DFT results

When the (001) surface of HfGeO4 (P21212) (11.0 Å film) is calculated with LDA, the calculated band gap is 1.83 eV.

We ran r2SCAN+D3(BJ) on the (11-20) surface of Ca2NCl (P63/mmc) (5.4 Å film) (remark: doubtful: the result may owe much to the strain of another method's geometry) and found that its calculated band gap is 1.22 eV.

We ran r2SCAN on orthorhombic AgGaPt$_{2}$ (No. 69) and found that its calculated band gap is 0.00 eV.

We ran r2SCAN on orthorhombic Ba$_{2}$HfOS$_{3}$ (No. 71) and found that its calculated band gap is 2.03 eV.

We ran HSE06 on hexagonal GaGeN$_{2}$Ti$_{4}$ (No. 187) and found that its calculated band gap is 0.00 eV.

We ran r2SCAN on tetragonal MgPb$_{4}$Se$_{2}$Te$_{3}$ (No. 107) and found that its calculated band gap is 1.09 eV.

When monoclinic CdNbO$_{6}$Ta (No. 8) is calculated with HSE06, the calculated band gap is 5.01 eV.

When the (010) surface of InGa2Al2Sb5 (Cm) (4.4 Å film) is calculated with HISS, the calculated band gap is 1.94 eV.

We ran HISS on an orthorhombic MoO$_{3}$Y(001) slab (No. 62) (film 10.4 angstroms in thickness) (remark: not the ground state) and found that its calculated band gap is 1.78 eV.

When Y6SbTe3S2 (C2/m) is calculated with HISS, the calculated band gap is 0.00 eV.

We ran HSE06+D3(BJ) on an atomically thin sheet of orthorhombic Se$_{4}$SnZr (No. 36) (number of layers: 1) and found that its calculated band gap is 1.48 eV.

When a sheet of ScHfTe4 (P2/m) (2 layers) is calculated with LDA, the calculated band gap is 0.00 eV.

When an orthorhombic Ag$_{5}$Cu$_{4}$(010) slab (No. 42) (film 5.9 angstroms in thickness) is calculated with HSE06, the calculated band gap is 0.00 eV.

We ran r2SCAN+SOC on the (0001) surface of Pt8Ag (P-31m) (13.6 Å film) and found that its calculated band gap is 0.00 eV.

We ran AM05 on a slab cut parallel to the (10$\bar{1}$0) plane of GeNi$_{6}$Zn$_{2}$ (thickness: approx. 12 Å, indexing: ordered cell, substitution: Au for outermost Ni) and found that its calculated band gap is 0.00 eV.

We ran r2SCAN on a slab cut parallel to the (010) plane of MgPPd$_{3}$ (thickness: approx. 8 Å, indexing: ordered cell, substitution: Li for outermost Mg) and found that its calculated band gap is 0.00 eV.

When a hexagonal InSn(11$\bar{2}$0) slab (No. 187) (film 19.4 angstroms in thickness) is calculated with PBEsol, the calculated band gap is 0.00 eV. Experimentally, bulk InSn (phase not stated) has a band gap of 0 eV (a metal, no gap).

When cubic Al$_{2}$Se$_{4}$Zn (No. 227) is calculated with HSE06, the calculated band gap is 2.56 eV. In the lab, Al2Se4Zn (I-4) shows a band gap of 3.52 eV (at 13 K, by optical spectroscopy, on a single crystal).

We ran HSE03 on the (110) surface of TiCu2Ga (Fm-3m) (4.2 Å film) and found that its calculated band gap is 0.00 eV.

When a monoclinic F$_{3}$Nb$_{2}$O$_{2}$(001) slab (No. 15) (film 5.4 angstroms in thickness) is calculated with PBEsol+DMFT, the calculated band gap is 0.00 eV.

We ran HSE06 on a (110) film of VIrCuGa (about 10 Å thick, with Au for the outermost Cu) and found that its calculated band gap is 0.00 eV.

When a tetragonal MoRu$_{3}$Si$_{2}$(110) slab (No. 123) (film 8.1 angstroms in thickness) is calculated with PBEsol, the calculated band gap is 0.00 eV.

We ran HSE06 on the (010) surface of MgCd3S2Te2 (Cm) (8.7 Å film) and found that its calculated band gap is 2.65 eV.

When the (110) surface of ZrCu2Ga (Fm-3m) (6.5 Å film) is calculated with HISS, the calculated band gap is 0.00 eV.

When ZrPtPd2 (P4/mmm) is calculated with WC, the calculated band gap is 0.00 eV.

We ran PBEsol on a rhombohedral AgF$_{2}$Na(010) slab (No. 166) (film 9.8 angstroms in thickness) and found that its calculated band gap is 2.05 eV.

When tetragonal HfNNb (No. 129) is calculated with HSE06, the calculated band gap is 0.00 eV.

When a (11-20) film of La2PdCuO6 (about 8 Å thick, with Se for the outermost O) is calculated with HSE06 (remark: doubtful: a missing or small moment may come from starting with too little spin, or none), the calculated band gap is 0.00 eV.

We ran HSE06 on a slab cut parallel to the (10$\bar{1}$0) plane of C$_{3}$HfZr$_{2}$ (approx. thickness: 11 Å, orientation: {211} (parent cubic basis), substitution: Si for outermost C) and found that its calculated band gap is 0.00 eV.

When Ga-III is calculated with HSE12s, the calculated band gap is 0.00 eV. When Ga (phase not stated) is measured, the band gap is 0 eV (a metal, no gap).

When a hexagonal MoNi$_{2}$(10$\bar{1}$0) slab (No. 191) (film 10.5 angstroms in thickness) is calculated with HSE06, the calculated band gap is 0.00 eV.

When an orthorhombic BeCd$_{4}$Te$_{5}$(100) slab (No. 44) (film 6.7 angstroms in thickness) is calculated with HSE06, the calculated band gap is 2.42 eV.